r2SCAN gives orthorhombic K$_{2}$PdCl$_{3}$Br (Amm2, No. 38) a frequency of the highest optical mode at Γ in the computed cell of 320.7 cm^-1.

SevenNet-l3i5 (machine-learned potential) predicts that tetragonal CaBeZn$_{2}$O$_{4}$ (I$\bar{4}$2m, No. 121) has a lowest q = 0 optical phonon frequency ν$_{opt}$ (minus sign if imaginary) of 148.6 cm^-1.

SevenNet-0 (machine-learned potential) gives monoclinic Pd$_{2}$B (C2/m, No. 12) (remark: doubtful: it relaxed to a cell whose proportions differ from the given one's by over 8%) a ΔH$_{f}$ of -0.18 eV atom⁻¹.

HSE06 predicts that monoclinic MnCoAs$_{4}$ (P2/m, No. 10) (remark: doubtful) has a volume of 15.2 Å3/atom.

HSE06 gives trigonal HgCdSTe (P3m1, No. 156) a volume of 30.3 Å3/atom.

PET-OMAD-S (machine-learned potential) predicts that cubic PtZnIn (F$\bar{4}$3m, No. 216) (remark: without LO-TO splitting) has an ω$_{max}$(Γ) of 160 cm^-1.

AM05 predicts that trigonal ScAuS$_{2}$ (P3m1, No. 156) has a ΔH$_{f}$ of -1.01 eV atom⁻¹.

HSE06 predicts that monoclinic K$_{4}$Pb$_{2}$S$_{2}$TeSe (Pm, No. 6) has a calculated bandgap energy of 1.71 eV.

r2SCAN gives orthorhombic V$_{2}$Rh$_{3}$ (Immm, No. 71) a ΔH$_{f}$ of -0.38 eV atom⁻¹.

HSE06 gives monoclinic Sr$_{5}$CaAg$_{4}$Zn$_{2}$ (C2/m, No. 12) a volume of 30.2 Å3/atom.

PBEsol+D3(BJ) gives trigonal CsSrBiBr$_{6}$ (P312, No. 149) ((11$\bar{2}$0) biaxial strain, ε = -1.6%) a calculated lowest direct bandgap of 3.587 eV.

PBEsol+D3 gives cubic NaBaHgSb (F$\bar{4}$3m, No. 216) an effective mass of electrons of 0.17 mₑ.

r²SCAN+SOC gives Ga3AlNAs3 (Pmm2) (on the lattice of Ga3AlNP3) a calculated bandgap energy of 0.58 eV.

HSE12s predicts that rhombohedral PrNiO$_{3}$ (remark: doubtful: the run may have ended in a false, metastable or unconverged electronic or spin state) has a maximum atom-resolved spin moment of 1.522 μB.

r²SCAN+rVV10 gives orthorhombic Sn$_{2}$S$_{3}$Te (Pmn2$_{1}$, No. 31) a volume of 25.9 Å3/atom.

PBE0 gives NaAlAsH (P63mc) (at 3 GPa) (remark: without LO-TO splitting) an ω$_{max}$(Γ) of 1724 cm^-1.

r2SCAN gives triclinic Cu$_{2}$ScInS$_{3}$Te (P1, No. 1) an effective mass of electrons of 0.34 mₑ.

PBEsol predicts that GaZn2Ge (R3m) has a second-order elastic constant C$_{44}$ of 7.20 GPa, an unscreened plasma energy averaged over polarisation directions of 8.900 eV, an in-plane Drude plasma frequency of 7.819 eV, a ħω_p,c of 10.74 eV, a product of resistivity and electron mean free path, averaged over directions of 7.903 10⁻¹⁶ Ω m² and a basal-plane ρλ of 10.05 10⁻¹⁶ Ω m².

HSE06@PBE predicts that trigonal CdHgS$_{2}$ (P3m1, No. 156) ((0001) biaxial strain, ε = -1.2%) has a calculated lowest direct bandgap of 1.141 eV.

r2SCAN predicts that tetragonal CrNi$_{4}$ (I4/m, No. 87) has an a-axis lattice constant of 5.521 Å, a lattice parameter c of 3.440 Å, a mass density of 9.082 g/cm³, a mean distance to the closest neighbouring atom of 2.438 Å and an average distance from Cr to its 12 nearest neighbors of 2.452 Å.

r2SCAN gives trigonal Sn$_{2}$PbSi (P3m1, No. 156) (under 4.5 GPa pressure) a volume of 29.9 Å3/atom.

r2SCAN predicts that tetragonal NbCu$_{4}$ (I4/m, No. 87) has a lowest q = 0 optical phonon frequency ν$_{opt}$ (minus sign if imaginary) of 130.5 cm^-1.

PBEsol predicts that tetragonal CaZn$_{4}$O$_{5}$ (I4/mmm, No. 139) has a ΔH$_{f}$ of -1.65 eV atom⁻¹.

WC predicts that YInGa2N4 (I-4) (remark: doubtful: it includes the strain energy of another functional's geometry) has a ΔH$_{f}$ of -0.57 eV atom⁻¹.

mBJ predicts that tetragonal GeSi$_{3}$ (I$\bar{4}$2d, No. 122) (uniaxially strained by +3% along [100]) has a calculated bandgap energy of 1.02 eV.

PET-OMat-S (machine-learned potential) gives rhombohedral Mg$_{3}$N$_{2}$ (R$\bar{3}$c, No. 167) (under 8 GPa pressure) a volume of 11.5 Å3/atom.

PET-OMAD-S (machine-learned potential) predicts that hexagonal Be$_{5}$Zr (P6/mmm, No. 191) has a second-order elastic constant C$_{44}$ of 145.6 GPa, a Poisson's ratio (Voigt–Reuss–Hill average) of 0.164, an isotropic aggregate V$_{P}$ of 8.136 km s⁻¹, an aggregate shear-wave velocity V$_{S}$ of 5.156 km s⁻¹ and a θ$_{D}$ from the mean sound velocity of 777.4 K.

PBEsol gives CeAg₂Cd (Fm3̄m, #225) a lowest q = 0 optical phonon frequency ν$_{opt}$ (minus sign if imaginary) of 75.94 cm^-1.

PBEsol gives MgCdZnS3 (Cm) a hole eff. mass (directional harmonic avg.) of 0.460 mₑ, a Hill shear modulus of 21.82 GPa, a Hill-averaged Young's modulus of 58.87 GPa, a Poisson's ratio (Voigt–Reuss–Hill average) of 0.349 and an isotropic aggregate V$_{P}$ of 5.008 km s⁻¹.

PBEsol+D3(BJ) predicts that rhombohedral InAlN$_{2}$ (R$\bar{3}$m, No. 166) has a volume of 10.2 Å3/atom.

optB88-vdW gives rhombohedral HfS$_{2}$ (R$\bar{3}$m, No. 166) (under 1 GPa pressure) a calculated bandgap energy of 0.68 eV. In experiments on HfS2 (P-3m1) at ambient pressure, the band gap is 2.02 eV (300 K, transmittance and thermoreflectance).

r2SCAN predicts that CdIn2SiO6 (R3) has an a-axis lattice constant of 5.308 Å, a lattice parameter c of 14.07 Å, a mass density of 6.763 g/cm³, a mean distance to the closest neighbouring atom of 1.913 Å, a minimum distance from O to its nearest neighbors of 1.802 Å and a distance from O to its farthest first-shell neighbor of 1.840 Å.